Computed values

Within r2SCAN, orthorhombic carbon (Cmcm) is found to have a density of 3.255 g cm⁻³, an average nearest-neighbour interatomic distance of 1.524 Å, an a-axis lattice constant of 2.507 Å, a unit-cell edge length b of 7.034 Å, a lattice parameter c of 8.340 Å and a min. NN distance for C of 1.517 Å. Measurements on C (phase not stated) find a density of 3.52 g/cm³ (denser of two forms listed).
tetragonal KScCo2O6 (P4/mmm) was studied in PBEsol, where its density equals 4.906 g cm⁻³, its average nearest-neighbour interatomic distance equals 1.972 Å, its a-axis lattice constant equals 5.392 Å, its lattice parameter c equals 3.468 Å and its Sc-site bond length averaged over the 12 nearest neighbours equals 2.478 Å.
Within PBEsol, trigonal ordered Ga0.5Sc0.5N (P3m1) is found to have a density of 5.763 g cm⁻³, an average nearest-neighbour interatomic distance of 2.163 Å, an a-axis lattice constant of 3.096 Å, a lattice parameter c of 14.86 Å and a Ga-site bond length averaged over the 6 nearest neighbours of 2.148 Å.
rhombohedral Sb2Ga3N5 (R3m) was studied in PBEsol, where its density equals 6.430 g cm⁻³, its average nearest-neighbour interatomic distance equals 2.022 Å, its a-axis lattice constant equals 3.216 Å, its lattice parameter c equals 45.20 Å and its Sb-site bond length averaged over the 4 nearest neighbours equals 2.274 Å.
C15 ZrV2 was studied in r2SCAN, where its density equals 6.498 g cm⁻³, its average nearest-neighbour interatomic distance equals 2.743 Å, its a-axis lattice constant equals 7.336 Å and its Zr-site bond length averaged over the 16 nearest neighbours equals 3.075 Å. In the lab, ZrV2 (Fd-3m) shows a density of 6.4 g/cm³ and a = 7.45 Å.
orthorhombic Mo3C (Pnma) was studied in r2SCAN, where its density equals 9.690 g cm⁻³, its average nearest-neighbour interatomic distance equals 2.180 Å, its a-axis lattice constant equals 5.582 Å, its unit-cell edge length b equals 7.418 Å, its lattice parameter c equals 4.964 Å and its Mo-site bond length averaged over the 2 nearest neighbours equals 2.207 Å.
Within PBE, MgSiN2 (P-6m2) is found to have a density of 3.320 g cm⁻³, an average nearest-neighbour interatomic distance of 1.970 Å, an a-axis lattice constant of 3.411 Å, a lattice parameter c of 3.991 Å and a Mg-site bond length averaged over the 5 nearest neighbours of 1.980 Å. In experiments on MgSiN2 (Pna21), the density is 3.12 g/cm³ (X-ray density, X-ray powder diffraction).
orthorhombic Zr3N2O3 (Cmc2_1) was studied in PBEsol, where its density equals 5.128 g cm⁻³, its average nearest-neighbour interatomic distance equals 2.071 Å, its a-axis lattice constant equals 3.952 Å, its unit-cell edge length b equals 10.69 Å, its lattice parameter c equals 10.72 Å and its Zr-site bond length averaged over the 6 nearest neighbours equals 2.155 Å.
bct tin (I4/mmm) was studied in PBE, where its density equals 7.075 g cm⁻³, its average nearest-neighbour interatomic distance equals 3.333 Å, its a-axis lattice constant equals 4.067 Å, its lattice parameter c equals 3.369 Å and its min. NN distance for Sn equals 3.333 Å. Experimentally, it has a = 3.182, c = 5.831 Å (diffraction). Experimentally, Sn (white, tetragonal, I41/amd) has a density of 7.31 g/cm³ (298 K).
Within PBE, trigonal CrTiHfN3 (P3m1) is found to have a density of 8.828 g cm⁻³, an average nearest-neighbour interatomic distance of 2.135 Å, an a-axis lattice constant of 3.093 Å, a lattice parameter c of 7.274 Å and a Hf-site bond length averaged over the 6 nearest neighbours of 2.212 Å.
hcp nickel was studied in PBEsol, where its density equals 9.367 g cm⁻³, its average nearest-neighbour interatomic distance equals 2.447 Å, its a-axis lattice constant equals 2.447 Å, its lattice parameter c equals 4.014 Å and its Ni-site bond length averaged over the 12 nearest neighbours equals 2.451 Å. In experiments on Ni (P63/mmc), a = 2.495, c = 4.048 Å (hcp, 298 K). In experiments on Ni (Fm-3m), the density is 8.902 g/cm³ (99.95% pure).
Within r2SCAN, orthorhombic BaCaOS (Cmcm) is found to have a density of 3.974 g cm⁻³, an average nearest-neighbour interatomic distance of 2.516 Å, an a-axis lattice constant of 4.357 Å, a unit-cell edge length b of 13.46 Å, a lattice parameter c of 6.428 Å and a Ca-site bond length averaged over the 2 nearest neighbours of 2.175 Å.